{"compound": "Al₂NiPt", "space_group": "I4/mmm", "method": "r2SCAN", "average volume per atom [A^3/atom]": 13.2}
{"compound": "Ni3Bi4", "space_group": "C2/m", "method": "PBEsol", "average volume per atom [A^3/atom]": 20.4}
{"compound": "Sr3CaPd4In2", "space_group": "P1", "method": "SevenNet-0 (machine-learned potential)", "average volume per atom [A^3/atom]": 25.7}
{"compound": "bcc strontium", "measured": "Sr (Fm-3m): volume = 56.32 Å³/atom (diffraction)", "method": "r2SCAN", "average volume per atom [A^3/atom]": 55.6}
{"compound": "PtSeTe", "space_group": "P3̄m1", "method": "PET-OMAD-S (machine-learned potential)", "average volume per atom [A^3/atom]": 21.9}
{"compound": "MoTiN₂", "space_group": "P6̄m2", "method": "SevenNet-l3i5 (machine-learned potential)", "average volume per atom [A^3/atom]": 10.2}
{"compound": "CuZnH3", "space_group": "Pm-3m", "method": "RPBE", "average volume per atom [A^3/atom]": 9.1}
{"compound": "CaBe2Ge2-type Ni₂ThP₂", "method": "r2SCAN", "average volume per atom [A^3/atom]": 15.1}
{"compound": "Al₂InScN₄", "space_group": "Pm", "method": "PET-OMAD-S (machine-learned potential)", "average volume per atom [A^3/atom]": 12.4}
{"compound": "CdZnSSe", "space_group": "P3m1", "method": "PET-OMAD-S (machine-learned potential)", "average volume per atom [A^3/atom]": 23.5}
{"compound": "SnGe2SiO8", "space_group": "C2", "method": "rigid-ion Morse (force field)", "average volume per atom [A^3/atom]": 20.1}
{"compound": "BiAsF₁₀", "space_group": "P4/m", "method": "SevenNet-0+D3(BJ) (machine-learned potential)", "average volume per atom [A^3/atom]": 15.8}
{"compound": "La2O3", "space_group": "P-3m1", "measured": "La2O3 (Ia-3): volume = 18.62 Å³/atom (diffraction)", "method": "PBE+D3(BJ)", "average volume per atom [A^3/atom]": 16.4}
{"compound": "SnZrTe₄", "space_group": "P2/m", "method": "PBE+D3(BJ)", "average volume per atom [A^3/atom]": 30.3}
{"compound": "VTiO₄", "space_group": "I4̄m2", "method": "PET-OMat-S (machine-learned potential)", "average volume per atom [A^3/atom]": 11.6}
{"compound": "BiSc2SbSe2Te4", "space_group": "Pm", "method": "PBE", "average volume per atom [A^3/atom]": 32.5}
{"compound": "In₃Ag₂NaS₆", "space_group": "C2/m", "method": "LDA", "average volume per atom [A^3/atom]": 19.1}
{"compound": "PtInGa", "space_group": "F-43m", "method": "PET-OMat-S (machine-learned potential)", "average volume per atom [A^3/atom]": 20.6}
{"compound": "Ga4PAs3", "space_group": "Cm", "method": "PBEsol", "average volume per atom [A^3/atom]": 22.4}
{"compound": "Na₂WO₄ (sodium tungstate)", "space_group": "Fd3̄m", "measured": "volume = 13.59 Å³/atom (298 K, diffraction)", "method": "PBE", "average volume per atom [A^3/atom]": 14.1}
{"compound": "AgTi₃", "space_group": "Imm2", "measured": "AgTi3 (P4/mmm): volume = 17.31 Å³/atom (diffraction)", "method": "PBE", "average volume per atom [A^3/atom]": 17.3}
{"compound": "CuI (copper(I) iodide)", "space_group": "P3m1", "measured": "CuI (F-43m): volume = 29.08 Å³/atom (diffraction)", "method": "PBE+D3(BJ)", "average volume per atom [A^3/atom]": 25.8}
{"compound": "AlGaO₃", "space_group": "R3̄", "method": "SevenNet-l3i5+D3(BJ) (machine-learned potential)", "average volume per atom [A^3/atom]": 9.2}
{"compound": "rock-salt tin telluride", "measured": "volume = 31.55 Å³/atom (diffraction)", "method": "PBEsol", "average volume per atom [A^3/atom]": 30.9}
{"compound": "Nb₂TiN₃", "space_group": "Cmcm", "method": "r2SCAN", "average volume per atom [A^3/atom]": 10.3}
{"compound": "Hf₃SiO₈", "space_group": "R3̄", "method": "PBEsol", "average volume per atom [A^3/atom]": 10.3}
{"compound": "Ag₃Li", "space_group": "I4/mmm", "method": "PBEsol", "average volume per atom [A^3/atom]": 16.0}
{"compound": "PbSO₃ (lead sulfite)", "space_group": "P2₁/m", "measured": "volume = 14.77 Å³/atom (diffraction)", "method": "LDA", "average volume per atom [A^3/atom]": 13.8}
{"compound": "rhombohedral molybdenum disulfide", "measured": "volume = 17.68 Å³/atom (diffraction)", "method": "PET-OMat-S+D3(BJ) (machine-learned potential)", "average volume per atom [A^3/atom]": 17.5}
{"compound": "wurtzite indium nitride", "space_group": "P6₃mc", "measured": "volume = 15.39 Å³/atom (diffraction)", "method": "PBE", "average volume per atom [A^3/atom]": 16.3}
{"compound": "α-strontium disilicide", "measured": "volume = 23.04 Å³/atom (diffraction)", "method": "PET-MAD-S 1.6+D3(BJ) (machine-learned potential)", "average volume per atom [A^3/atom]": 22.8}
{"compound": "AsF₅ (arsenic pentafluoride)", "space_group": "I4/m", "measured": "AsF5 (P63/mmc): volume = 15.42 Å³/atom (diffraction)", "method": "PBE+D3(BJ)", "average volume per atom [A^3/atom]": 13.7}